| Crystal | Symmetry | System | Theory | Calculated largest spacing between adjacent energy levels near the Fermi level [eV] | Calculated highest occupied to lowest unoccupied eigenvalue gap [eV] | experiment |
|---|---|---|---|---|---|---|
| strontium tin oxide SrSnO$_{3}$ | R$\bar{3}$c, rhombohedral | Si atom occupying a Sn lattice site (Si$_{\mathrm{Sn}}$), 1-in-8 replacement | HSE12s | 3.727 | 3.727 | undoped SrSnO3 (Pnma): band gap = 3.9 eV (powder, 295 K, UV-Vis-NIR reflectance) |
| Bi$_{3}$AsS$_{6}$ | Cmc2$_{1}$, orthorhombic | Se atom occupying a S lattice site (Se$_{\mathrm{S}}$) (next to 1 As and 3 Bi), 1-in-24 replacement | BLYP | 1.335 | 1.335 | - |
| scandium gold oxide Sc$_{3}$AuO$_{6}$ | P$\bar{1}$, triclinic | neutral O vacancy defect (Vac$_{\mathrm{O}}$) (next to 4 Sc), 30-atom supercell | HSE06 hybrid DFT | 2.624 | 2.624 | - |
| calcium gallium oxide CaGa$_{4}$O$_{7}$ | C2/c, monoclinic | S atom occupying an O lattice site (S$_{\mathrm{O}}$) (site 1 of 4), 1-in-14 replacement | HSE06 hybrid DFT | 3.238 | 3.238 | - |
| monoclinic ZrO$_{2}$ | P2$_{1}$/c, monoclinic | - | B1WC | 5.058 | 5.058 | band gap = 5.5 eV |
| magnesium zinc oxide MgZn$_{5}$O$_{6}$ | P2, monoclinic | - | PBEsol+U+D3 | 1.177 | 1.177 | - |
| zinc-blende GaN | - | - | WC | 1.697 | 1.697 | band gap = 3.23 eV (cubic, 300 K) |
| MgCu$_{2}$SiSe$_{4}$ | Pmn2$_{1}$, orthorhombic | - | HSE06 hybrid DFT | 2.124 | 2.124 | - |